Within HSE06@PBE, a sheet of Si2CO2 (I-4m2) (3 layers) is found to have an electron affinity of 3.98 eV.

Within rev-vdW-DF2, a 2D slab of orthorhombic PdS2 (4 layers) is found to have an electron affinity of 4.85 eV.

Within HSE06@PBE, the (010) ordered Hf0.5Zr0.5O2 surface (Pc) (15.1 Å film) is found to have an electron affinity of 2.95 eV.

The (110) surface of zinc-blende InP (F-43m) (16.6 Å film) was studied in PBE, where its electron affinity equals 4.12 eV. When it is measured, the electron affinity is 4.4 eV ((110) face, derived from the photoelectric threshold).

A 2D slab of ordered W0.5Mo0.5Te2 (Pmmn) (4 layers) was studied in PBE, where its electron affinity equals 3.08 eV.

The (10-10) surface of Ga3PAs2 (P63mc) (3.4 Å film) was studied in RPBE, where its electron affinity equals 3.05 eV.

the (010) LaCN2Cl surface (P2_1/m) (8.0 Å film) was studied in PBEsol, where its electron affinity equals 2.34 eV.

the (001) Ruddlesden-Popper Sr2TiO4 surface (18.8 Å film) was studied in PBEsol, where its electron affinity equals 2.09 eV.

the (11-20) CdZnSSe surface (P3m1) (8.2 Å film) was studied in PBE, where its electron affinity equals 4.09 eV.

the (11-20) ordered PbS0.5Se0.5 surface (R-3m) (8.5 Å film) was studied in PBE+rVV10L, where its electron affinity equals 3.50 eV.

Within PBEsol, the (001) orthorhombic Ta3N5 surface (15.4 Å film) is found to have an electron affinity of 3.59 eV.

Within HSEsol, the (110) GaAs surface (4.0 Å film) is found to have an electron affinity of 3.49 eV. As measured, the (110) surface of GaAs (F-43m) has an electron affinity of 4.07 eV (single crystal, (110) face, photoelectric threshold minus gap).

The (100) surface of TiSnO4 (I-4m2) (5.8 Å film) was studied in PBE, where its electron affinity equals 4.28 eV.

A 2D slab of SnZnTe2 (R3m) (2 layers) was studied in PBE+D3(BJ) (remark: doubtful), where its electron affinity equals 5.33 eV.

Within PBEsol+D3(BJ), a 2D slab of BiSbTe3 (C2/m) (2 layers) is found to have an electron affinity of 4.47 eV.

Within LDA, a 2D slab of Sn8TeS3Se4 is found to have an electron affinity of 3.66 eV.

the (11-20) ordered Mg0.25Zn0.75S surface (P3m1) (5.7 Å film) was studied in HSE06@PBE, where its electron affinity equals 2.96 eV.

the (11-20) ordered Sc0.5Ga0.5N surface (P3m1) (5.0 Å film) was studied in PBEsol, where its electron affinity equals 2.91 eV.

the (11-20) CsBiF6 surface (R-3) (8.2 Å film) was studied in PBE, where its electron affinity equals 6.57 eV.

the (100) Pb7S6Se surface (C2/m) (8.6 Å film) was studied in PBE, where its electron affinity equals 3.93 eV.

the (110) GaP surface (9.7 Å film) was studied in MS2, where its electron affinity equals 4.34 eV. In experiments on the (110) surface of GaP (F-43m), the electron affinity is 3.74 eV ((110) face, photoemission ionisation energy less the band gap).

Within PBE0@PBE, the (11-20) surface of Mg3SSeTe (P3m1) (4.3 Å film) is found to have an electron affinity of 2.60 eV.

the (11-20) ordered AlAs0.5Sb0.5 surface (R3m) (4.2 Å film) was studied in PBEsol, where its electron affinity equals 3.78 eV.

Within LDA, the (11-20) ordered Ga0.5Al0.5P surface (P3m1) (3.8 Å film) is found to have an electron affinity of 4.02 eV.

the (010) Ga3As2Sb surface (Imm2) (18.5 Å film) was studied in PBEsol, where its electron affinity equals 4.06 eV.

Within RPBE+D3, a 2D slab of ordered As2Te1.5Se1.5 (remark: doubtful) is found to have an electron affinity of 3.51 eV.

Within HSEsol, a sheet of CoC2N2S2 (C2/m) (2 layers) is found to have an electron affinity of 4.09 eV.

the (10-10) MgS surface (P6_3mc) (7.0 Å film) was studied in HSE06@PBE, where its electron affinity equals 3.59 eV.

Within PBE, the (010) CaMgSi surface (Pnma) (6.6 Å film) is found to have an electron affinity of 3.19 eV.

Within HSE06@PBE, the (110) antifluorite Li2Te surface (11.5 Å film) is found to have an electron affinity of 2.25 eV.

Within HSE06@PBE, a (001) slab of stishovite (SiO2) (P4_2/mnm) (16.2 Å film) is found to have an electron affinity of 3.73 eV. In the lab, SiO2 (amorphous) shows an electron affinity of 0.9 eV (298 K).

Within PBEsol, a thin (100)-oriented layer of TaPO5 (about 10 Å thick (on the ordered crystal's own axes)) is found to have an electron affinity of 5.04 eV.